- Ruddlesden–Popper Ba₃Sn₂O₇, temperature: 300: hybrid DFT (HSE06) lattice thermal conductivity along the c axis at 300 K (BTE, HSE06) 2.93 W/(m K)
- Cu2CdGeTe3S (Cm): DFT (r2SCAN) crystal density 5.76 g cm⁻³, E_hull (compound itself excluded from the hull) 35 meV/atom, atomisation energy per atom 3.09 eV atom⁻¹
- half-Heusler TiPtGe (F-43m): DFT (r2SCAN) magnetic moment 0.00 Bohr magnetons per atom
- orthorhombic Er1 Ni1 Sn1 (Pnma): DFT (r2SCAN) second-largest principal plasma energy ħω_p as a fraction of the largest 0.76, α_sol (flat surface) 50 %, luminous transmittance in daylight (10 nm film) 33 %, plasmonic figure of merit −ε′/ε″ at 250 nm 0.058, optical reflectance for 250 nm light 42 %, reflectance contrast between polarisations at 250 nm 3 points
- rhombohedral P2 Te3 (R-3m), (10-17) surface plane: r2SCAN+D4 ionization energy 4.72 eV
- orthorhombic Co3 Ga2 Mn1 (Cmmm): DFT (r2SCAN) largest atomic magnetic moment 3.36 Bohr magnetons, Js 0.00 T, magnitude of the spin polarization at the Fermi level 0.00 %, ferromagnetic stabilization energy relative to the lowest competing magnetic order -28 meV per magnetic atom
- HfSiO4 (I41/amd): Boltzmann equation in r2SCAN fraction of the phonon thermal conductivity carried by interband tunneling at 300 K (r2SCAN BTE) 1.60 %, κL,max/κL,min at 300 K (r2SCAN, BTE) 1.15, lattice thermal conductivity along the least conductive direction at 300 K (r2SCAN) 19.3 W/(m K), mean relative spectral width of the phonon modes at 300 K from Boltzmann transport theory at the r²SCAN level 1.00 %, directionally averaged lattice thermal conductivity κL at 300 K from the r2SCAN phonon BTE 20.31 W/(m K); vs expt.: thermal conductivity 13.3 W/(m K) (polycrystal, 97.6% dense, 303 K, laser flash and hot disk)
- delta-Lu₆UO₁₂: DFT (r2SCAN) theoretical energy gap 1.85 eV
- M-type gadolinium tantalate (C2/c): DFT (r2SCAN) magnetic moment 0.00 Bohr magnetons per atom; vs expt.: saturation moment per atom 1.147 μB (powder, saturating magnetisation at 2 K and 9 T)
- tetragonal dicalcium manganate (I4₁/acd): DFT (r2SCAN) modulus of elasticity in shear 85 GPa, Young's modulus 217 GPa
- orthorhombic magnesium orthoborate (Pnnm): Boltzmann equation in the hybrid HSE06 proportion of lattice thermal conductivity due to interband phonon tunnelling at 300 K (Boltzmann transport, HSE06) 4.89 %, κph anisotropy ratio (max/min, 300 K, HSE06-BTE) 1.34, lowest principal lattice thermal conductivity (LTC) at 300 K from an HSE06 phonon BTE calculation 8.94 W/(m K), mean ratio of phonon linewidth to phonon frequency at 300 K from the Boltzmann equation with HSE06 force constants 1.25 %, mean phonon thermal conductivity at 300 K from Boltzmann transport with the HSE06 hybrid functional 10.52 W/(m K), average lattice thermal conductivity at 300 K for a grain size of 20 nm (HSE06) 5.1 W/(m K)
- Zr2Zn3Al (R-3m): DFT (r2SCAN) crystal density 6.68 g cm⁻³, E_hull (compound itself excluded from the hull) 1 meV/atom, atomisation energy per atom 3.68 eV atom⁻¹, DOS at EF 0.43 per eV per atom
- orthorhombic As1 Se4 Tl3 (Pnma), (010) surface plane: DFT (r2SCAN) ionization energy 5.06 eV
- cubic Cu2 Ga1 Hf1 (Fm-3m): DFT (r2SCAN) atomic volume 14.5 Å³ per atom
- monoclinic O4 Y2 Zn1 (C2/m): r2SCANh static εr 15.2
- orthorhombic Cu1 Si1 Ta1 (Pnma): r2SCAN, with independent particles thin-film extinction coefficient (k) at λ = 365 nm 2.32, Re(ñ) of the film at 365 nm 2.98
- rhombohedral In1 Nb1 Ni2 O6 (R3): r2SCAN+U modulus of elasticity in shear 73 GPa, Young's modulus 194 GPa
- tetragonal magnesium indium sulfide (P4₁22): r2SCAN+rVV10 magnetic moment 0.00 Bohr magnetons per atom
- triclinic Cu2 Mg1 O8 P2 (P1): r2SCAN+U+rVV10 K0 100 GPa
- orthorhombic C1 Cr1 V1 (P2₁2₁2): DFT (r2SCAN) crystal density 6.21 g cm⁻³, E_hull (compound itself excluded from the hull) 128 meV/atom, atomisation energy per atom 5.53 eV atom⁻¹, DOS at EF 0.59 per eV per atom
- monoclinic Ga7 Li2 (Cm), (010) surface plane: DFT (r2SCAN) vacuum work function 4.05 eV
- rhombohedral Cd1 In1 Sb1 Te1 (R3m): hybrid DFT (HSE06) enthalpy of formation -0.39 eV atom⁻¹
- cubic Be4 Li1 Ni1 (F-43m): linear response in r2SCAN λep 0.51
- wurtz-stannite Li₂CdGeS₄: r2SCAN+rVV10 maximum M2 (longitudinal acoustic mode) 9.53 10⁻¹⁵ s³/kg, maximum n⁷p²/(ρv) for Brillouin scattering 303 10⁻⁹ m² s/kg, pressure coefficient of the mean refractive index 11.18 10⁻³ per GPa, max. stress optical coefficient (SOC) 13.51 per TPa